Computed values

When Ag2NiO3 (C2/m, no. 12) is calculated with r2SCAN+U, the atomic volume is 12.4 Å³ per atom.
Experiment gives BaHo2NiO5 (Immm) a volume of 13.48 Å³/atom (diffraction). We ran r2SCAN on BaHo2NiO5 (Immm, no. 71) and found that its atomic volume is 13.4 Å³ per atom.